Nd2Zn15Ge2 (R-3m): calculated and measured properties

### Volume
| source | value | notes |
|---|---|---|
| DFT (r2SCAN) | 16.33 Å³/atom | calculated |
| DFT (PBEsol) | 16 Å³/atom | calculated |
| measured | 16.53 Å³/atom | diffraction |